| Formula | Space group | System | Theory | Remark | Result | expt. |
|---|---|---|---|---|---|---|
| Lu₃O₄ | P1̄ | - | DFT-r2SCAN | - | density ρ 9.39 g/cm³; energy relative to competing phases 56 meV/atom; E_coh 7.10 eV/atom | - |
| FePtSi2 | P21/m | double counting: fixed, bands: pbesol, kelvin: 600 | PBEsol+DMFT at 600 K with a fixed double counting | - | magnetic-ion share of the DMFT DOS at the gap edge where that share is smaller (0 if gapless or if a wide band sets the gap) 0.00 % | - |
| Co₂Sb₂O₅ | P1̄ | - | r2SCAN+U+rVV10 | the magnetic order is undecided | largest atomic magnetic moment 2.59 μ_B; magnetisation μ_0M 0.06 T; energy advantage of parallel spin alignment over the best alternative arrangement -25 meV per magnetic atom | - |
| ZrAu₂AsP | Pmmn | - | r2SCAN+rVV10 | - | energy relative to competing phases 42 meV/atom; N(E_F) 0.31 per eV per atom | - |
| CuCoO(AsO4) | Pnma | - | r2SCAN+U+rVV10 | - | density ρ 4.98 g/cm³; energy relative to competing phases 65 meV/atom | - |
| CuFe3O5 | P-62m | - | r2SCAN+U | - | theoretical direct gap E_g^dir 2.03 eV | - |
| Ca₃Ag₄Au₃ | P2₁/m | - | DFT-r2SCAN | - | density ρ 8.65 g/cm³; energy relative to competing phases 11 meV/atom; E_coh 3.31 eV/atom; N(E_F) 0.35 per eV per atom | - |
| Cu₂FeAlO₅ | P1̄ | - | r2SCAN+U | - | density ρ 5.25 g/cm³; energy relative to competing phases 73 meV/atom | - |
| TiMnCo4Ge2 | I41/amd | - | DFT-r2SCAN | - | density ρ 8.45 g/cm³; energy relative to competing phases -5 meV/atom; E_coh 4.71 eV/atom; N(E_F) 0.14 per eV per atom | - |
| Na2MgSc2Te5 | P3m1 | - | DFT-r2SCAN | - | formation enthalpy -1.32 eV/atom | - |
| LaHfSbO₆ | P2₁/m | - | r2SCAN+rVV10 | - | atomic volume 14.1 Å³ per atom | - |
| Li₃IrH₆ | P3̄1m | - | HSEsol | - | atomic volume 10.1 Å³ per atom | - |
| La2BN3 | P21/c | - | the learned potential PET-MAD, at its own relaxed structure and not DFT's | - | MLIP-relaxed volume 14.49 Å³ per atom; formation energy from a machine learning potential at its own optimized geometries -1.465 eV/atom; MLIP energy above competing phases (MLIP-relaxed structures) 120 meV/atom | - |
| Fe₂NiCu | P4/mmm | - | DFT-r2SCAN | - | largest atomic magnetic moment 2.94 μ_B; magnetisation μ_0M 1.66 T; absolute spin polarisation at the Fermi level 58 %; energy advantage of parallel spin alignment over the best alternative arrangement 105 meV per magnetic atom | - |
| Ba₂HgAs₂ | Cmc2₁ | - | r2SCAN+rVV10 | - | density ρ 6.45 g/cm³; energy relative to competing phases -29 meV/atom; E_coh 3.35 eV/atom | - |
| YZr₂Te₃ | P6₃/mmc | - | r2SCAN+rVV10 | - | formation enthalpy -1.19 eV/atom | - |
| NiVF₄ | P2₁/c | - | r2SCAN+U | - | largest atomic magnetic moment 2.25 μ_B; magnetisation μ_0M 0.00 T; energy advantage of parallel spin alignment over the best alternative arrangement -20 meV per magnetic atom | - |
| AlBO₃ | C2/c | - | DFT-r2SCAN | - | atomic volume 7.6 Å³ per atom | AlBO3 (R-3c): volume = 7.91 Å³/atom (diffraction) |
| Sr2MgRhO6 | I4/m | - | DFT-HSE06 | - | atomic volume 12.1 Å³ per atom | - |
| Cu₂FeF₆ | Pnnn | - | r2SCAN+U | - | atomic volume 12.6 Å³ per atom | - |
| ScRe₂CoB₃ | Cmcm | - | DFT-r2SCAN | - | magnetization M 0.16 μ_B/atom | - |
| Co₂FeRuS₅ | I4̄ | - | r2SCAN+rVV10 | - | largest atomic magnetic moment 2.93 μ_B; absolute spin polarisation at the Fermi level 1 % | - |
| CoWN₂ | Cmcm | - | DFT-r2SCAN | - | shear modulus of elasticity 99 GPa; Young's modulus 255 GPa | - |
| Zr₃TaMo₂B₂N₄ | Amm2 | - | DFT-r2SCAN | - | incompressibility 293 GPa | - |
| IrV₂O₇ | Pa3̄ | - | HSE06+D3 | - | largest atomic magnetic moment 0.47 μ_B; magnetisation μ_0M 0.08 T; energy advantage of parallel spin alignment over the best alternative arrangement 3 meV per magnetic atom | - |
| Zn₂AlO₂(AsO₄) | Pmn2₁ | - | r2SCAN+rVV10 | - | atomic volume 10.3 Å³ per atom | - |
| NaAgF4 | I4/mcm | - | r2SCANh | - | magnetization M 0.00 μ_B/atom | - |
| Ba2RhTaO6 | Fm-3m | - | DFT-r2SCAN | - | formation enthalpy -2.73 eV/atom | - |
| NiScSe | P4/nmm | - | r2SCAN+rVV10 | - | density ρ 5.77 g/cm³; energy relative to competing phases 365 meV/atom; E_coh 4.87 eV/atom; N(E_F) 0.28 per eV per atom | - |
| Mn₃BN | Cmcm | - | DFT-r2SCAN | - | largest atomic magnetic moment 2.83 μ_B; magnetisation μ_0M 0.00 T; absolute spin polarisation at the Fermi level 0.00 %; energy advantage of parallel spin alignment over the best alternative arrangement -21 meV per magnetic atom | - |
| RbCuHfS₃ | Cmcm | - | DFT-HSE06 | - | theoretical direct gap E_g^dir 1.67 eV; theoretical band gap in the presence of spin-orbit coupling 1.66 eV | band gap = 1.7 eV (powder, diffuse reflectance) |
| LiCoPd₂ | P6̄m2 | - | DFT-r2SCAN | - | magnetization M 0.58 μ_B/atom | - |